Crystal  Symmetry  Case  Theory  Remark  Result  experiment
ordered In0.625Ga0.375Te  I4/mmm  In(Te)^0 (next to 1 Ga and 5 In), cell size N_atoms = 32  OFR2  -  density of states N(E) averaged over approximately EF ± 0.4 eV 0.408 states/eV per atom  -
Mn3Co  Fm-3m  (110) surface, 7.9 Å film  DFT (PBEsol)  doubtful  surface energy per unit area 2.52 J/m^2  -
PtAg3(010) surface  C2/m  8.5-Å-thick slab  DFT-LDA  doubtful: it includes the strain energy of another functional's geometry  surface energy per unit area 1.73 J/m^2  -
Pb2Cd2SSe3  P1  neutral Se vacancy (site 1 of 3), 32-atom cell  HSE06 hybrid DFT  -  average outward relaxation of the first-neighbor shell around the defect -0.555 Å; largest displacement magnitude among host-lattice atoms 0.711 Å  -
Ir3S2Te4  C2/m  -  DFT-LDA  -  density of states N(E) averaged over approximately EF ± 0.4 eV 0.231 states/eV per atom  -
Nb2CN(110) surface  Cmc2_1  8.2-Å-thick slab  DFT (PBEsol)  -  surface energy per unit area 2.86 J/m^2  -
Sr2ScSbO6  C2/m  V(O)^0 (4-fold site), cell size N_atoms = 30  r2SCAN meta-GGA  -  average outward relaxation of the first-neighbor shell around the defect -0.049 Å; largest displacement magnitude among host-lattice atoms 0.390 Å  -
Sc2Ag2SnS6  C2/m  -  HSE06 hybrid DFT  doubtful: it includes the strain energy of another functional's geometry  formation energy per atom -1.13 eV/atom  -
ordered Ba0.5Ca0.5As0.5P0.5  P3m1  -  MACE-MPA-0 (machine-learned potential)  -  cell volume per atom 30.0 Å³/atom  -
Hf2Al(100) surface  I4/mcm  6.8-Å-thick slab  r2SCAN meta-GGA  -  surface energy per unit area 2.16 J/m^2  -
La2Sc  R32  Ca(La) (next to 6 La and 6 Sc), 1-in-16 replacement  r2SCAN meta-GGA  -  substitution energy E_sub 0.40 eV  -
Al2GaN3  Immm  -  rMS-RPBEl  -  computed band gap 3.08 eV  Al2GaN3 (alloy, P63mc): band gap = 4.87 eV (film, optical transmittance and reflectance)
SrPt2Ge(10-10) surface  P6_3/mmc  3.8-Å-thick slab  DFT (PBEsol)  -  work function φ 4.48 eV  -
ZrIrAs  P31m  Ge(As) (next to 3 Ir and 6 Zr), 1-in-9 replacement  HSE06 hybrid DFT  doubtful: the average over energy may be far from the value at the Fermi level itself, and can even change the other way  density of states N(E) averaged over approximately EF ± 0.4 eV 0.444 states/eV per atom  -
LaAgGa2Al  I-4m2  -  SG4  -  formation energy per atom -0.56 eV/atom  -
Rh2Pt5(100) surface  C2/m  8.6-Å-thick slab  PET-MAD-S 1.6 (machine-learned potential)  -  surface energy per unit area 2.29 J/m^2  -
Ni6Co5Al  Immm  -  DFT (PBEsol)  -  formation energy per atom -0.11 eV/atom  -
Pd2Ag7  P-31m  (10-10) surface, 8.5 Å film  r²SCAN+SOC  doubtful: it includes the strain energy of another functional's geometry  surface energy per unit area 1.27 J/m^2  -
Pb2AuI7(100) surface  P-1  4.3-Å-thick slab  DFT (PBEsol)  -  computed smallest valence-to-conduction band gap at the same k-point 0.769 eV  -
ordered Cd0.25Hg0.75Se0.75S0.25  R3m  -  DFT (PBEsol)  -  cell volume per atom 27.9 Å³/atom  -
ScPd4Ga2Al(10-10) surface  R-3m  5.1-Å-thick slab  DFT (PBEsol)  -  density of states N(E) averaged over approximately EF ± 0.2 eV 0.372 states/eV per atom  -
NbNi4  Imma  (001) surface, 12.2 Å film  HSE12  -  work function φ 4.40 eV  -
CrRu2Zn  P4/mmm  (110) surface, 8.1 Å film  r2SCAN meta-GGA  -  surface energy per unit area 2.53 J/m^2  -
ordered In0.5Sc0.5N  Pmc2_1  -  DFT (PBEsol)  -  computed smallest valence-to-conduction band gap at the same k-point 2.194 eV  -
HfSnPtSe6  R3  -  r²SCAN+D3(BJ)  -  a 6.474 Å; lattice parameter c 18.48 Å; mass density 7.176 g/cc; mean nearest-neighbour (NN) spacing 2.567 Å; avg. interlayer spacing 6.158 Å  -
Ru2NiCuAl4  Cm  Pt(Ni), 1-in-4 replacement  HSE06 hybrid DFT  doubtful: it includes the strain energy of another functional's geometry  substitution energy E_sub -0.97 eV  -
Nb7Mo5  Cmmm  N(i)^0, 24-atom supercell, Mo-rich conditions  HSE06 hybrid DFT  doubtful: it includes the strain energy of another functional's geometry  energy of formation -2.14 eV  -
ScPt2Si  Cmcm  (110) surface, 6.9 Å film  DFT (PBEsol)  -  density of states N(E) averaged over approximately EF ± 0.2 eV 0.581 states/eV per atom  -
Mg3Pt2PdGa3  P31m  neutral Ga vacancy, 27-atom cell, from the pure elements  OFR2  doubtful: it includes the strain energy of another functional's geometry  energy of formation 1.40 eV  -
Ta3Nb5P8  P1  neutral Nb-on-Ta antisite (site 1 of 2), 32-atom cell, from the pure elements  HSE06 hybrid DFT  doubtful: it includes the strain energy of another functional's geometry  energy of formation -0.15 eV  -
Cs4Na2Li2Te3Se  Fmm2  -  DFT (PBEsol)  -  cell volume per atom 35.3 Å³/atom  -
HfMnIrRh  F-43m  (110) surface, 4.4 Å film  DFT-LDA  -  total magnetic moment per atom 1.03 Bohr magnetons per atom  -